Simulation summary

* CaC₂(001) slab (I4/mmm), 9.5 Å thick: r²SCAN surface energy 0.71 J/m2
* Pb4S2SeTe (C2/m): r²SCAN lattice constant a 14.45 Å, lattice constant b 4.360 Å, lattice constant c 7.543 Å, density 7.798 g/cm³, mean distance to the nearest neighbour 3.042 Å, β of the conventional cell 99.93 °
* GaAlP₂(11-20) slab (R3m), 7.8 Å thick: RPBE (remark: doubtful: it includes the strain energy of another functional's geometry) surface energy 0.74 J/m2
* Mg₅S₃Te₂(100) slab (I-4m2), 4.3 Å thick: HSE06 calculated smallest direct gap 2.625 eV
* MnP-type PdGe (Pnma): PBEsol lattice constant a 5.708 Å, lattice constant b 3.579 Å, lattice constant c 6.196 Å, density 9.394 g/cm³, mean distance to the nearest neighbour 2.483 Å, shortest distance between two atoms 2.483 Å; vs observed: a = 5.782, b = 3.481, c = 6.259 Å (diffraction, on the paper's own axes)
* In3Al2As5 (Imm2): PET-OMAD-S+D3(BJ) (machine-learned potential) shear modulus (Hill average) 27.54 GPa, Young's modulus (Hill average) 72.25 GPa, highest zone-centre vibration of the computed cell 352.8 cm⁻¹, Poisson's ratio (Hill average) 0.312, Vickers hardness (empirical estimate) 4.159 GPa, longitudinal speed of sound in a polycrystal 4.439 km/s
* CsAuO(100) slab (Cmcm), 11.6 Å thick: PBE ionization energy 2.79 eV
* GeSiC₂ (P-4m2), neutral C vacancy (V_{C}), 32-atom simulation cell: PBE+D3(BJ) (remark: doubtful: the moment doesn't fit the electron count, so bands are partly filled on this k-mesh) net spin moment of the cell 0.929 μB, largest spin moment on one atom 0.108 μB
* chalcopyrite NaPN₂ (I-42d): PBEsol lattice constant a 4.966 Å, lattice constant c 7.011 Å; vs observed: a = 4.972, c = 6.976 Å (quoted from Landskron et al.)
* Ni₂Ge (P6₃/mmc), Cd-for-Ge substitution (Cd_{Ge}), 8.33% Cd doping: LDA density of states within about 0.4 eV of the Fermi level 0.600 states/eV per atom
* Al₂PSb(11-20) slab (R3m), 8.2 Å thick: WC electron affinity 4.40 eV
* B3 AlP(110) slab, 11.7 Å thick: HSE06@PBE ionization energy 6.19 eV